## Heusler FeCo2Ga
optB86b-vdW results
calculated band gap: 0.00 eV
observed: band gap 0 eV (metallic, no gap)

## ordered MgS0.5Te0.5 in R3m
GGA-PBEsol results
calculated band gap: 1.38 eV

## intermetallic LaScNi2Ga2 in C2/m
HSE results
calculated band gap: 0.00 eV

## beryllium mercury zinc selenide (BeHg2Zn2Se5) in I-4m2
GGA-PBEsol results
calculated band gap: 0.39 eV

## Ac2SeSTe in P3m1
HSE results
calculated band gap: 2.87 eV

## Sc2ZrTe4 in Cmmm
HSE12 results
calculated band gap: 0.00 eV

## sodium potassium bromide (NaK2Br3) in I4/mmm, using the NaK2Cl3 cell parameters
HSE results
calculated band gap: 5.83 eV

## ordered Mg0.25Zn0.75S0.5Se0.5 in R-3m
HSE results
calculated band gap: 0.45 eV

## rock-salt HfC in Fm-3m, (111)-plane biaxial strain: +3%
HISS+SOC results
calculated band gap: 0.00 eV

## SrCu2SiAs in I4mm, using the SrPd2SiAs cell parameters
HSE results
calculated band gap: 0.00 eV

## calcium copper fluoride (CaCuF6) in R-3, (0001)-plane biaxial strain: +1.6%
DFT-LDA results
calculated band gap: 0.00 eV

## ordered MoS0.75Se0.25Te in P3m1, under biaxial strain of +1.6% in the (0001) plane, other dimensions fixed
r2SCAN+rVV10 results
calculated band gap: 0.00 eV